CaPdS$_{2}$O (No. 63) by PBEsol -> lowest optical phonon at the zone centre (negative if imaginary) -104.3 cm⁻¹
Ni$_{7}$Sn (No. 187), (0001) in-plane biaxial strain of -2.4% by PBEsol -> density of states within about 0.2 eV of the Fermi level 1.491 states/eV per atom, spin polarisation near the Fermi level -55.74 %, largest spin moment on one atom 0.484 μB, energy relative to the unstrained cell 17.21 meV/atom, mean in-plane stress, positive in tension -10.47 GPa
Ru$_{2}$Nb$_{2}$C$_{3}$ (No. 12), (010) biaxial strain, ε$_{∥}$ = +2%, ε$_{⊥}$ = 0 by PBEsol -> density of states within about 0.2 eV of the Fermi level 0.399 states/eV per atom, energy relative to the unstrained cell 13.68 meV/atom, mean in-plane stress, positive in tension 9.387 GPa
TaMo$_{15}$ (No. 221), (001) in-plane biaxial strain of +1% by PBEsol -> volume 16 Å³ per atom
SbAs$_{7}$O$_{12}$ (No. 1) by HSE06+D3(BJ) (remark: doubtful) -> hole mass (harmonic mean over directions) 1.880 m_e
Pb$_{2}$SnO$_{4}$ (No. 139), constrained to the Ba$_{2}$SnO$_{4}$ lattice by mBEEF -> computed smallest direct gap 2.579 eV
MnAlSi (Pnma) by MACE-MPA-0 (machine-learned potential) -> energy of formation -0.4 eV per atom
Ti$_{2}$Rh (No. 139), P = 5 GPa by r2SCAN -> change in volume -2.714 %
PtCuO$_{2}$ (No. 10), constrained to the PtAgO$_{2}$ lattice by PBEsol -> bulk modulus 77 GPa
CaGe$_{3}$Te$_{4}$ (No. 6) by PBEsol -> computed band gap 0.4 eV
FeSbSe (No. 14) by HSE06 -> computed smallest direct gap 1.532 eV
CO$_{2}$ (No. 136), P = 2 GPa by rev-vdW-DF2 -> volume 12 Å³ per atom [experimental value: CO2 (Pa-3) at ambient pressure: volume 14.82 Å³/atom (150 K, diffraction)]
C$_{7}$H$_{3}$F$_{2}$Sb (No. 11) by HSE06+D3(BJ) -> energy of formation -0.1 eV per atom
CsRb$_{2}$MnO$_{4}$ (No. 82), constrained to the CsRb$_{2}$ReO$_{4}$ lattice by r²SCAN-L -> computed band gap 1.6 eV
NbMoRuPt (No. 216) by PBEsol -> volume 15 Å³ per atom
SrRuO$_{3}$ (No. 74), (010) in-plane biaxial strain of -1% by PBEsol -> net moment 0.3 μB per atom [experimental value: unstrained SrRuO3 (perovskite): saturation moment per atom 0.32 μB (approximate, ground state)]
TlCrF$_{6}$ (No. 148), (0001) in-plane biaxial strain of +1.5% by LDA+U -> computed band gap 1.5 eV
PbSnO3 (R-3), +3% uniaxial strain along [1-100] by HSE06 -> computed smallest direct gap 4.297 eV [experimental value: unstrained PbSnO3 (Fd-3m): band gap 2.8 eV (powder, UV-vis diffuse reflectance)]
C$_{4}$H$_{6}$AuF$_{6}$N$_{2}$P (No. 205), -2% strain applied along the [110] axis by r²SCAN+D3(BJ) (remark: doubtful: the cell may not be fully relaxed) -> energy relative to the unstrained cell 0.184 meV/atom
Cu by PBEsol -> elastic constant C44 92.27 GPa, Poisson's ratio (Hill average) 0.341, longitudinal speed of sound in a polycrystal 5.125 km/s, transverse speed of sound in a polycrystal 2.516 km/s, elastic Debye temperature 374.4 K [experimental value: C44 75.4 GPa (fcc), Poisson's ratio 0.35 (298 K), longitudinal speed of sound 4700 m/s (mean value), transverse speed of sound 2270 m/s (298 K, rolled), Debye temperature 343 K (low-temperature value)]
Mn$_{2}$Rh$_{5}$Cu (No. 139) by PBEsol+DMFT (remark: not the ground state) -> largest lasting moment of a d shell in the paramagnet 3.302 μB, largest instantaneous moment of a d shell 3.546 μB
SrTeWO$_{6}$ (No. 143) by HSE06 (remark: doubtful) -> hole mass (harmonic mean over directions) 4.675 m_e
tetragonal PdF$_{2}$ by WC -> volume 13 Å³ per atom [experimental value: volume 13.64 Å³/atom (diffraction)]
GeH3Br (Cmc21) by PBEsol+D3(BJ) -> energy of formation -0.3 eV per atom
UCo$_{2}$Ni$_{2}$Pb (No. 44) by PBEsol -> volume 14 Å³ per atom
Mn$_{5}$Ni (No. 189) by PBEsol -> bulk modulus 303 GPa
Mg3Pb3Se5Te (P3m1), on the lattice of Mg3Cd3Se5Te by r2SCAN -> mean electron mass 0.49 electron masses
LaOs2Zn2C (P4/mmm) by vdW-DF-cx -> bulk modulus 184 GPa
B19 MoRh, +2.4% strain along [100], no Poisson relaxation by WC -> computed band gap 0.0 eV [experimental value: unstrained MoRh (phase not stated): band gap 0 eV (a metal, no gap)]
Mo$_{2}$TaNbAs$_{6}$ (No. 8), P = 3 GPa by r2SCAN -> computed band gap 0.0 eV
MnFe2PtNi2 (P2/m) by PET-OMat-S (machine-learned potential) -> energy of formation -0.1 eV per atom
K$_{2}$CuC$_{2}$O$_{6}$ (No. 43), P = 9 GPa by CHGNet 0.3.0 (machine-learned potential) -> volume 12 Å³ per atom [experimental value: K2CuC2O6 (Fdd2) at ambient pressure: volume 14.11 Å³/atom (diffraction)]